DFT results

| Formula | Symmetry | Case | Functional | Remark | Result | observed |
|---|---|---|---|---|---|---|
| antiperovskite InNd3C | - | - | r2SCAN+rVV10 | - | atomic volume 26.7 Å³/atom | volume 26.01 Å³/atom (diffraction) |
| Pd4Li3 | R-3 | - | r²SCAN | - | electron-phonon resistivity at 300 K along the direction of highest conductivity 13.60 μΩ·cm | - |
| SrSn3Se4 | Pm | (110) surface | r²SCAN | - | surface energy per unit area 0.32 J/m² | - |
| InZn5Ti6 | Immm | - | r²SCAN | - | G 64 GPa; modulus of elasticity 161 GPa | - |
| K3Ta2O7 | I4/mmm | - | r²SCAN | - | formation energy from the elements -2.60 eV per atom | - |
| Ba3RhC3N3 | P6_3/m | - | r²SCAN | - | formation energy from the elements -0.74 eV per atom | - |
| BeSnAsP | Cc | temperature: 900 | Boltzmann equation in r2SCAN | - | direction-averaged lattice contribution to the thermal conductivity at 900 K from Boltzmann transport theory at the r2SCAN level 7.46 W m-1 K-1; r2SCAN BTE phonon thermal conductivity κph in the direction of poorest heat conduction at 900 K 7.05 W m-1 K-1; lattice thermal conductivity anisotropy ratio κ_max/κ_min at 900 K (BTE, r2SCAN) 1.11; mean relative phonon linewidth at 900 K (BTE, r2SCAN) 1.99 %; off-diagonal share of the lattice thermal conductivity at 900 K from r2SCAN Boltzmann transport 1.13 % | - |
| Ir3La4Ge | Pmm2 | - | r²SCAN | - | formation energy from the elements -0.80 eV per atom | - |
| Ca2RaO3 | P-3m1 | - | Boltzmann equation in r2SCAN | - | off-diagonal share of the lattice thermal conductivity at 300 K from r2SCAN Boltzmann transport 10.94 %; κph anisotropy (most conductive over least conductive direction) at T = 300 K in r2SCAN 1.38; minimum over directions of the r2SCAN lattice thermal conductivity (LTC) at 300 K 2.33 W m-1 K-1; mean relative phonon linewidth at 300 K (r2SCAN) 4.9 %; direction-averaged lattice contribution to the thermal conductivity at 300 K from Boltzmann transport theory at the r2SCAN level 2.92 W m-1 K-1 | - |
| Gd2CN3Br | Cmmm | - | r²SCAN | - | calculated electronic band gap 2.08 eV | - |
| PdMgTe | F-43m | temperature: 300 | HSE06 | - | 4-phonon scattering normalised by total scattering for heat-transporting modes at 300 K (phonon Boltzmann equation, HSE06 hybrid DFT) 14.2 %; mean free path above which phonons carry half of the heat at 300 K (Boltzmann transport, HSE06) 35.6 nm | - |
| ReCs5O6 | C2/m | (001) surface | r2SCAN+rVV10 | - | surface energy per unit area 0.47 J/m² | - |
| ZnGeAsP | I212121 | gap: HSE06, wavelength: 589, thickness: 500 | r2SCAN with independent particles and HSE06's gap | - | polarization anisotropy of the absorption onset 0.09 eV; abs. coeff. (589 nm) 2.47 per μm; maximum theoretical power conversion efficiency (PCE) of a solar absorber layer 500 nm thick 21.8 %; electronic contribution to the relative permittivity at the independent-particle level 10.65 | - |
| GaSb3O6 | Cc | - | r2SCANh | without LO-TO splitting | highest optical phonon frequency at Γ 774 cm⁻¹ | - |
| Zr2Ge | I4/mcm | - | phonons alone in r2SCAN, at 300 K | - | electron mean free path at 300 K 8.9 nm; ρph(300 K) from r2SCAN with any SOC correction 21.37 μΩ·cm | - |
| Sr3Fe3TaSi2O14 | P321 | - | r2SCAN+U | the magnetic order is undecided | magnetic moment 0.22 μB per atom | - |